{"formula": "CN", "sg": "Pnnm", "case": "+1% uniaxial strain along [010]", "xc": "HSE06", "remark": "without LO-TO splitting", "maximum zone-center phonon frequency (no LO-TO splitting) [1/cm]": 1398, "observed": "unstrained CN (Pbca): highest zone-centre phonon = 2340 cm⁻¹ (20 K, Raman spectroscopy)"}
{"formula": "LiLa2NbO6", "sg": "P21/c, no. 14", "xc": "MACE-MPA-0 (machine-learned potential)", "remark": "without LO-TO splitting", "maximum zone-center phonon frequency (no LO-TO splitting) [1/cm]": 689}
{"formula": "Hf2Zr2CN3", "sg": "P-3m1", "xc": "PBEsol", "remark": "without LO-TO splitting", "maximum zone-center phonon frequency (no LO-TO splitting) [1/cm]": 699}
{"formula": "LiCuSc2Se4", "sg": "I-42m, no. 121", "xc": "HSE12", "remark": "without LO-TO splitting", "maximum zone-center phonon frequency (no LO-TO splitting) [1/cm]": 316}
{"formula": "HfNiBi", "sg": "F-43m, no. 216", "case": "biaxial ε_∥ = +1.5%, (110) plane", "xc": "PBEsol", "remark": "without LO-TO splitting", "maximum zone-center phonon frequency (no LO-TO splitting) [1/cm]": 190}
{"formula": "LaYCN2O2", "sg": "P3m1", "case": "at 10 GPa", "xc": "HISS+SOC", "remark": "without LO-TO splitting", "maximum zone-center phonon frequency (no LO-TO splitting) [1/cm]": 2259}
{"formula": "Pb2SrHf2O7", "sg": "I4/mmm, no. 139", "xc": "PET-MAD-S 1.6 (machine-learned potential)", "remark": "without LO-TO splitting", "maximum zone-center phonon frequency (no LO-TO splitting) [1/cm]": 740}
{"formula": "RbScSnBr6", "sg": "P312, no. 149", "xc": "MACE-MPA-0 (machine-learned potential)", "remark": "without LO-TO splitting", "maximum zone-center phonon frequency (no LO-TO splitting) [1/cm]": 232}